Calculated properties

[GW (G0W0@PBE)] ZB indium phosphide, +2% (001) biaxial strain: calculated minimum direct band gap = 0.642 eV; vs expt.: unstrained InP (sphalerite, F-43m): band gap 1.35 eV (at Γ)
[PBE] YScTa2O8 (P2), +1.5% biaxial strain in the (001) plane: calculated minimum direct band gap = 4.196 eV
[LDA] Pb₂Sn₄S₃Se₃ (No. 6), -1.5% [001] uniaxial strain: calculated minimum direct band gap = 0.354 eV
[GFN1-xTB (tight binding)] Ge₃Si₁₁ (No. 160), +1% [0001] uniaxial strain: calculated minimum direct band gap = 0.929 eV
[PBE] Li4MgZnSiGeO8 (Pm): calculated minimum direct band gap = 3.938 eV
[LDA] ferroelectric LiTaO3 (R3c), +0.5% uniaxial strain along [11-20]: calculated minimum direct band gap = 3.715 eV; vs expt.: unstrained LiTaO3 (R3c): smallest direct gap 4.9 eV (298 K)
[PBEsol] InAl3As4 (Amm2), on the lattice of GaAl3As4: calculated minimum direct band gap = 1.155 eV
[PBE] β-Sn3N4 (P63/m), -1% biaxial strain in the (0001) plane (remark: doubtful: the gap is so narrow that the bands may be crossed or inverted): calculated minimum direct band gap = 0.029 eV; vs expt.: unstrained Sn3N4 (γ, spinel, Fd-3m): band gap 1.6 eV (direct, approximate)
[PBE+D3(BJ)] CaSn₂ZnO₄ (No. 107), -1% (001) biaxial strain: calculated minimum direct band gap = 1.772 eV
[HSE06@PBE] CdZnSe2 (P3m1): calculated minimum direct band gap = 1.533 eV; vs expt.: CdZnSe2 (alloy, F-43m): band gap 2.1 eV (experimental value quoted from Adachi's 2009 compilation)
[HSE06@PBE] zinc silicate (No. 139): calculated minimum direct band gap = 3.782 eV; vs expt.: Zn2SiO4 (willemite, R-3): band gap 5.4 eV
[HSE06@PBE] arsenic triiodide, freestanding sheet, in-plane ε_xx = ε_yy = +0.5%: calculated minimum direct band gap = 2.951 eV
[WC] zinc-blende germanium carbide (No. 216) (remark: doubtful: the pseudopotential, basis or grid may have caused an error): calculated minimum direct band gap = 3.766 eV
[HSE06] rutile (titanium dioxide), +3% axial strain along [001] at fixed cross-section: calculated minimum direct band gap = 3.304 eV; vs expt.: unstrained TiO2 (rutile, P42/mnm): smallest direct gap 3.2 eV
[PBEsol0] SnSiC2 (P3m1), -0.75% biaxial strain in the (0001) plane: calculated minimum direct band gap = 4.763 eV
[HSEsol] ScCu₂InO₄ (No. 164), -3% (0001) biaxial strain: calculated minimum direct band gap = 2.927 eV
[PW91] wurtzite cadmium selenide: calculated minimum direct band gap = 0.495 eV; vs expt.: band gap 1.74 eV (300 K)
[HSE06] Cu₂InGaO₄ (No. 164): calculated minimum direct band gap = 2.772 eV
[HSE06@PBE] B6N5P (R3), -1.2% biaxial strain in the (0001) plane: calculated minimum direct band gap = 4.981 eV
[PBE] B2AlAs3 (Imm2): calculated minimum direct band gap = 0.824 eV
[PBEsol] HfTi₂SiO₈ (No. 6), +3% axial strain along [010] at fixed cross-section: calculated minimum direct band gap = 1.734 eV
[optB88-vdW] ZrCl4 (P2/c), +1.2% shear strain between [001] and [010]: calculated minimum direct band gap = 3.563 eV
[LDA] TiSi₃C₄ (No. 115), +1.2% [001] uniaxial strain: calculated minimum direct band gap = 1.342 eV
[PBE] ordered Hf₀.₅Ti₀.₅O₂ (No. 31), [001]–[010] shear strain: +2.25%: calculated minimum direct band gap = 3.471 eV
[PBEsol+D3(BJ)] Au4SSe (Amm2) (remark: doubtful: the gap is so narrow that the bands may be crossed or inverted): calculated minimum direct band gap = 0.073 eV
[rev-vdW-DF2] PbHgSe₂ (No. 8): calculated minimum direct band gap = 0.759 eV
[LAK] Li₂TaNbO₆ (No. 5), +1% (100) biaxial strain: calculated minimum direct band gap = 4.471 eV
[PBE0@PBE] CsSrBr3 (Pnma), +2% biaxial strain in the (001) plane: calculated minimum direct band gap = 6.345 eV
[PBEsol] W₃S₄Se₂, freestanding sheet: calculated minimum direct band gap = 1.868 eV
[HSE06@PBE] lithium bismuthate (No. 167): calculated minimum direct band gap = 1.522 eV; vs expt.: LiBiO3 (Pccn): optical gap 1.7 eV (diffuse reflectance)
[PBEsol] HfZrGe₂O₈ (No. 12), +1.5% [010] uniaxial strain: calculated minimum direct band gap = 1.265 eV
[HSE06@PBE] cubic potassium zinc fluoride, -1% [001] uniaxial strain: calculated minimum direct band gap = 7.863 eV